Simulation summary

PET-OMat-S (machine-learned potential) gives As$_{4}$Ga$_{3}$In$_{4}$P$_{3}$ in No. 160 (+1.5% uniaxial strain parallel to [0001]) an energy relative to the unstrained cell of 1.877 meV/atom and a uniaxial stress, positive in tension of 1.555 GPa.

rVV10 gives PbS$_{4}$Sc$_{2}$ in No. 166 a volume of 26.2 Å³ per atom. As measured, PbS4Sc2 (Pnma) has a volume of 21.40 Å³/atom (diffraction).

HSE06+D3(BJ) predicts that S$_{8}$SnTiV$_{2}$ in No. 10 has a net magnetic moment of 0.18 μB per atom.

SevenNet-0 (machine-learned potential) predicts that In2Al5P3As4 in R3m has a lowest optical phonon at the zone centre (negative if imaginary) of 27.53 cm⁻¹.

rev-vdW-DF2 predicts that Ag$_{2}$S$_{2}$Se$_{2}$SiZn in No. 5 has a formation energy of -0.46 eV per atom.

HLE17 gives F$_{6}$NaRu in No. 149 a largest spin moment on one atom of 2.207 μB.

MS1 gives LaCu2AsP in I4mm (on the lattice of LaRu2AsP) a density of states within about 0.2 eV of the Fermi level of 0.335 states/eV per atom.

HSE06 gives Cd$_{2}$HgS$_{2}$Te in No. 156 a formation energy of -0.52 eV per atom.

DD-RSH-CAM predicts that molybdenum dinitride (MoN$_{2}$) in No. 194 (-1.2% uniaxial strain parallel to [11$\bar{2}$0]) has a calculated band gap of 1.45 eV.

LDA gives HfTe in No. 187 a density of states within about 0.2 eV of the Fermi level of 0.115 states/eV per atom.

r2SCAN predicts that Ca$_{2}$H$_{4}$Pd in No. 139 (remark: without LO-TO splitting) has a highest zone-center phonon frequency of 1833 cm⁻¹.

PBEsol gives WC-type SeZr in No. 187 a lowest optical phonon at the zone centre (negative if imaginary) of 238.2 cm⁻¹.

HSE06 predicts that Ag$_{2}$Al$_{3}$LiTe$_{6}$ in No. 157 has a formation energy of -0.48 eV per atom.

PET-MAD-S 1.6 (machine-learned potential) predicts that Br$_{3}$ClCs$_{4}$ in No. 221 has a volume of 47.4 Å³ per atom.

PBEsol gives Cl$_{6}$Cs$_{2}$IrNa in No. 164 (remark: doubtful) a mean electron effective mass of 1.44 electron masses.

WC predicts that Ru3PdAl4 in Im-3m (remark: doubtful: it includes the strain energy of another functional's geometry) has an energy of mixing from PdAl and RuAl in the Pm-3m structure of -53.11 meV/atom.